{"formula": "Ca2H3PO6", "sg": "P-62m", "xc": "r²SCAN", "volume [Å³ per atom]": 10.4}
{"formula": "TiGeO4", "sg": "Cmmm", "case": "(001) biaxial strain, ε = +1.6%", "xc": "GW (G₀W₀@PBE)", "calculated smallest direct gap [eV]": 2.777}
{"formula": "Al3PAs2", "sg": "Imm2", "xc": "GFN1-xTB (tight binding)", "remark": "without LO-TO splitting", "top optical phonon [cm⁻¹]": 404}
{"formula": "IrCoSi2", "sg": "P2_1", "xc": "MACE-MPA-0 (machine-learned potential)", "lowest optical phonon at the zone centre (negative if imaginary) [cm⁻¹]": 94.16}
{"formula": "ordered FeSe0.5Te0.5", "case": "2D form", "xc": "HSEsol", "calculated band gap [eV]": 0.00}
{"formula": "beta-TeO3", "case": "+3.38% [0001]/[11-20] shear strain", "xc": "HSE06+D3(BJ)", "calculated smallest direct gap [eV]": 2.754}
{"formula": "K2SnBrClI4", "sg": "I4mm", "xc": "PET-MAD-S 1.6 (machine-learned potential)", "lowest optical phonon at the zone centre (negative if imaginary) [cm⁻¹]": -33.14}
{"formula": "h-BN", "sg": "P6_3/mmc", "case": "+1% [1-100] uniaxial strain", "xc": "GW (G₀W₀@LDA)", "calculated smallest direct gap [eV]": 4.910, "measured": "BN (hexagonal (h-BN), P63/mmc): smallest direct gap 6.4 eV (film, 300 K, photocurrent spectroscopy)"}
{"formula": "W3TaSe5Te3", "sg": "Pm", "xc": "PBE+D3(BJ)", "energy of formation [eV per atom]": -0.41}
{"formula": "Mg2SSe", "sg": "R-3m", "case": "-1.2% biaxial strain in the (11-20) plane", "xc": "HSE06@PBE", "calculated band gap [eV]": 2.90}
{"formula": "NiPd2PtSi4", "sg": "Pm", "case": "-2.4% biaxial strain in (001), no Poisson relaxation", "xc": "PW91", "density of states within about 0.2 eV of the Fermi level [states/eV per atom]": 0.277, "energy relative to the unstrained cell [meV/atom]": 18.97, "mean in-plane stress, positive in tension [GPa]": -9.230}
{"formula": "Al5Ni", "sg": "C2/m", "xc": "GGA-PBEsol", "density of states within about 0.2 eV of the Fermi level [states/eV per atom]": 0.384}